Calculated properties

Q: What does HSE06 hybrid DFT give for hexagonal K₆MnO₄ (P6₃mc)?
A: The calculated width of the largest electronic gap close to EF is 1.322 eV, the calculated E_LUMO − E_HOMO is 1.322 eV and the largest atomic spin magnetic moment is 3.888 μ_B.

Task: estimate the GGA-PBEsol result for Ni(Al) in monoclinic GaAlPSb (Cm) (under -1.5% of biaxial strain in the (10-10) plane (on the ordered crystal's own axes), 1 in 9).
Answer: calculated width of the largest electronic gap close to EF 0.206 eV and calculated E_LUMO − E_HOMO 0.000 eV

Q: What does HSE06 hybrid DFT give for Sn2GeSiO8 (Cmm2)?
A: The calculated width of the largest electronic gap close to EF is 2.977 eV and the calculated E_LUMO − E_HOMO is 2.977 eV.

Task: estimate the DFT-LDA result for Si(Al) in wurtzite AlN (P6₃mc) (1 in 24).
Answer: calculated width of the largest electronic gap close to EF 4.200 eV and calculated E_LUMO − E_HOMO 0.000 eV
Measurements on undoped AlN (adamantine, P63mc) find a band gap of 6.2 eV (300 K).

Q: What does optB86b-vdW give for Sb(As) in tetragonal AlAsS₂Se₂ (P4̄) (1 in 4)?
A: The calculated width of the largest electronic gap close to EF is 1.192 eV and the calculated E_LUMO − E_HOMO is 1.192 eV.

Q: What does HSE06 hybrid DFT give for trigonal Mg₂HgS₂Se (P3m1)?
A: The calculated width of the largest electronic gap close to EF is 1.623 eV and the calculated E_LUMO − E_HOMO is 1.623 eV.

Task: estimate the HSE06 hybrid DFT result for As substituting for N (site 4 of 4) in In3Al2GaN6 (Cm) (1 in 24).
Answer: calculated width of the largest electronic gap close to EF 1.010 eV and calculated E_LUMO − E_HOMO 1.010 eV

Task: estimate the mBJ result for P(O) in trigonal Mg₃O₂Se (P3̄m1) (1 in 8).
Answer: calculated width of the largest electronic gap close to EF 1.160 eV and calculated E_LUMO − E_HOMO 0.000 eV

Q: What does PBE0 give for SnGeO4 (P21/c)?
A: The calculated width of the largest electronic gap close to EF is 2.931 eV and the calculated E_LUMO − E_HOMO is 2.931 eV.

Task: estimate the GGA-PBEsol result for orthorhombic B₃P₂As (Imm2).
Answer: calculated width of the largest electronic gap close to EF 1.020 eV and calculated E_LUMO − E_HOMO 1.020 eV

Task: estimate the r2SCAN meta-GGA result for Sb substituting for Se in Ge2SSe (P21/m) (12.5% Sb).
Answer: calculated width of the largest electronic gap close to EF 0.670 eV and calculated E_LUMO − E_HOMO 0.000 eV
Measurements on undoped Ge2SSe (alloy, Pnma) find a band gap of 1.28 eV (optical absorption).

Q: What does r2SCAN meta-GGA give for Hg substituting for In in InGaAl2O6 (Cm) (1 in 4)?
A: The calculated width of the largest electronic gap close to EF is 2.311 eV and the calculated E_LUMO − E_HOMO is 0.256 eV.

Q: What does HSE06 hybrid DFT give for Zr substituting for Hf in HfTeF2 (P4/mmm) (1 in 8)?
A: The calculated width of the largest electronic gap close to EF is 0.545 eV and the calculated E_LUMO − E_HOMO is 0.545 eV.

Q: What does r2SCAN+rVV10 give for monoclinic Sc₂InAlN₄ (Cm)?
A: The calculated width of the largest electronic gap close to EF is 1.704 eV and the calculated E_LUMO − E_HOMO is 1.704 eV.

Task: estimate the DFT-LDA result for Tl(Sr) in rhombohedral SrSnNCl (R3m) (25% Tl).
Answer: calculated width of the largest electronic gap close to EF 0.250 eV and calculated E_LUMO − E_HOMO 0.000 eV

Task: estimate the HSE03 result for trigonal In₂Ga₂Se₃Te (P3m1).
Answer: calculated width of the largest electronic gap close to EF 0.835 eV and calculated E_LUMO − E_HOMO 0.835 eV